C3H3MnNaO6 (P213): calculated and measured properties

Volume. In the lab it is 14.25 Å³/atom (153 K, diffraction). Calculations give 13.3 Å³/atom with r2SCAN+U+rVV10.